Computed values

- IrCdIn in Pmmm: DFT-r2SCAN shear modulus μ 54 GPa, Young's modulus (Y) 142 GPa
- ScMo7(P2O7)8 in P-1: r2SCAN+U theoretical density 3.35 g/cc, decomposition energy ΔEd (compound minus competing phases) 4 meV per atom
- BaGa2Se4 in Cccm: DFT-r2SCAN net spin moment 0.00 μB per atom
- Ag2SnSeS2 in Cmc21: r2SCAN+rVV10 Eb (hydrogenic donor) 9.6 meV, effective donor Bohr radius aD 65.0 Å, static dielectric constant for point-charge screening 11.6
- Dy2FeN3 in Immm: DFT-r2SCAN ΔHf -1.43 eV/atom
- Mo5Te2Se6 in Cmce: r2SCAN+D4 net spin moment 0.00 μB per atom
- BiGeTe3 in R-3: DFT-HSE06 net spin moment 0.00 μB per atom
- Sr8PtSi2O14 in C2: HSE06 with spin-orbit coupling where it matters, over all directions electron effective mass 3.11 m₀
- ScHf3S6 in C2/m, (10-1) surface: r2SCAN+rVV10 work function Φ 3.94 eV
- AgAuTe4 in P2/c: HSE06 with spin-orbit coupling Eg(HSE06) − Eg(HSE06+SOC) 0.00 eV
- LiSr8Mn15Sb16 in Cm: r2SCAN+rVV10 B0 45 GPa
- La5PdSe4 in I4/m: DFT-r2SCAN average volume per atom 28.6 Å^3/atom
- NiIn36Te17Se18 in P3m1: r2SCAN+rVV10 ΔHf -0.49 eV/atom
- UCu5Al7 in Imm2: DFT-r2SCAN theoretical density 6.45 g/cc, decomposition energy ΔEd (compound minus competing phases) 1 meV per atom, cohesion energy 4.15 eV/atom, total DOS at the Fermi energy 0.33 per eV per atom
- Mg2SnO4 in P4122, (001) surface: DFT-r2SCAN E_surf 1.40 J m-2
- wurtzite-stannite Ag2ZnGeS4: DFT-HSE06 net spin moment 0.00 μB per atom
- Nb2IrB2 in Pnnm: DFT-r2SCAN theoretical density 11.10 g/cc, decomposition energy ΔEd (compound minus competing phases) 48 meV per atom, cohesion energy 7.20 eV/atom, total DOS at the Fermi energy 0.42 per eV per atom
- HfTaCN in P4/mmm: DFT-r2SCAN B0 307 GPa
- Sr3(AsO4)2 in R-3m: DFT-HSE06 computed minimum direct band gap 6.21 eV, computed band-gap energy (incl. SOC) 6.14 eV
- Ti8O13 in R-3: DD-r2SCANH excess of the smallest direct bandgap over the fundamental bandgap at the DD-r2SCANH level 0.12 eV
- Pt3Sn in Pmmn, no spin: DFT-r2SCAN ΔHf -0.29 eV/atom [experiment: Pt3Sn (Pm-3m): formation enthalpy -0.5204 eV/atom (298 K, direct calorimetry)]
- Pt15AgB16 in Cm: DFT (LDA) B0 226 GPa
- YCuSi2(110) surface in Cmcm: DFT-r2SCAN work function Φ 2.97 eV
- BaW2O6 in C2/m, start: r²SCAN: GW (G₀W₀@r2SCAN) computed band gap 2.92 eV
- C49 HfSi2 in Cmcm: DFT-r2SCAN elongation of the Wulff shape 1.02, flatness of the Wulff polyhedron 1.19, relative area of the most exposed facet family in the Wulff construction 28 %, weighted surface energy of the Wulff shape 1.575 J m-2, formation energy ΔEf for a 5 nm crystallite -0.360 eV/atom, sphericity of the equilibrium crystal shape 0.95
- high-temperature clinoenstatite (MgSiO3) in C2/c: r2SCAN (on a learned potential's structures, which DFT didn't relax again where its forces were small, with any size correction from that potential's own relaxations) interstitial Cu migration barrier along the lowest-energy path 0.271 eV
- mu-Mo6Co7: DFT-PBEsol theoretical density 10.28 g/cc, decomposition energy ΔEd (compound minus competing phases) 8 meV per atom, total DOS at the Fermi energy 0.95 per eV per atom
- K4SrU3O12(310) surface in Im-3m: DFT-r2SCAN (remark: may be polar) E_surf 0.89 J m-2
- Hf7NbN8 in Fm-3m: DFT-r2SCAN net spin moment 0.00 μB per atom
- Ca5Sn2 in Cccm: DFT-r2SCAN average volume per atom 32.5 Å^3/atom
- Ti5Al11(118) surface in I-4m2: DFT-r2SCAN (remark: on (118), with the saddle 0.84 eV below the gas) r2SCAN E_act for surface dissociation of N2 (gas-phase initial state) 0.00 eV
- Sc5Te6 in C2/m, temperature: 1200: PET-MAD, by classical dynamics at 300 K linear CTE at 300 K (MD, universal potential) 16.6 ppm/K